According to LDA, PtCo₂Fe₂ (I4mm, tetragonal) has a computed electronic band gap of 0.00 eV.
At the PBEsol level, Au₂InAs₂P (P3m1, trigonal) shows an enthalpy of formation of 0.17 eV per atom.
At the HSE06+SOC level, Al₂AsSb (P3m1, trigonal) (uniaxial [0001] strain of +2%) shows a computed electronic band gap of 0.70 eV.
According to PBE+U, CrFe₅O₈ (P2/m, monoclinic) has a maximum local spin moment of 4.250 μB.
At the PBE level, Au₂ClBr (P4/mmm, tetragonal) (remark: without LO-TO splitting) shows an ω_max(Γ) of 182 cm-1.
According to PBE+D3(BJ), In3AlNAs3 (P3m1) has a mean atomic volume of 23.9 Å³ per atom.
At the PBEsol level, MoFeBa₂Se₆ (I4/m, tetragonal) (at 4.5 gigapascals) (remark: doubtful) shows a total magnetic moment per atom of 0.20 μ_B/atom.
At the PBEsol level, a two-dimensional (2D) nanosheet of ReMoW₂SeS₇ shows a density of states N(E) averaged over approximately EF ± 0.2 eV of 0.460 states/eV per atom, a spin polarization near EF of 32.59 % and a maximum local spin moment of 0.316 μB.
At the PBE level, Ti3Pd3GeSi2 (P-62m) shows a density of states N(E) averaged over approximately EF ± 0.2 eV of 0.544 states/eV per atom.
According to PBE, GaInSb₂ (P3m1, trigonal) (at 1.5 gigapascals) has a wavenumber of the lowest-lying optical phonon at the Brillouin zone centre (negative if imaginary) of 59.02 cm-1.
According to optB88-vdW, Nb₂BiTaLi₄O₁₂ (R3, rhombohedral) (uniaxial [0001] strain of +3%) (remark: doubtful) has a hole conductivity effective mass (directional harmonic mean) of 1.972 mₑ.
At the PBE level, BiAuSr (P6₃/mmc, hexagonal) ((101̄0) in-plane biaxial strain of -1%) shows a mean atomic volume of 30.4 Å³ per atom. In the lab, unstrained BiAuSr (P63/mmc) shows a volume of 28.80 Å³/atom (diffraction).
At the PBEsol level, Ta₃Hf (Cmmm, orthorhombic) (uniaxial [001] strain of -1.5%) shows a longest Ta bond length in the first coordination shell of 3.394 Å and a mean transverse strain ε_trans of 0.565 %.
At the PBE level, Pb2ZrTiO6 (I4mm) (at 5 GPa) shows an enthalpy with the P4/mmm phase taken as zero of -27.48 meV per atom.
According to MACE-MPA-0 (machine-learned potential), Pb₃La (Pm3̄m, cubic) (at the lattice parameters of LaSn₃) has a bulk modulus K of 92 GPa.
At the PBEsol+D3 level, α-cristobalite-like CO₂ (P4₁2₁2, tetragonal) ((001) in-plane biaxial strain of -1.2%) shows a conduction-band effective mass of 1.09 mₑ.
At the PBE level, MnHI (P63/mmc) shows an enthalpy of formation of 0.02 eV per atom.
According to r2SCAN, AlZr₂C MAX phase (P6₃/mmc, hexagonal) has an enthalpy of formation of -0.78 eV per atom.
According to GLLB-SC, CsCu2Br3 (Cmcm) has a conduction-band effective mass of 0.40 mₑ.
According to PBEsol, GaAl₇N₄P₄ (Pm, monoclinic) (shear strain of +4.5% between the [010] and [001] directions) has a strain energy of 5.168 meV per atom and a shearing stress of 2.453 GPa.
According to PBE, In2Ga2SeTe3 (Fmm2) (+1.8% shear strain between [010] and [100]) has an avg. NN distance rNN of 2.769 Å, a shortest Se–X distance (X in the first shell) of 2.466 Å and a longest Se bond length in the first coordination shell of 2.466 Å.
According to PBEsol, NaGe3P3 (Pmc21) has a conduction-band effective mass of 0.37 mₑ.
According to PET-OMat-S (machine-learned potential), SnRbCsI₆ (F4̄3m, cubic) has a mean atomic volume of 47.7 Å³ per atom.
At the r2SCAN level, Sn₅Si₃ (P4̄3m, cubic) shows a mean atomic volume of 29.1 Å³ per atom.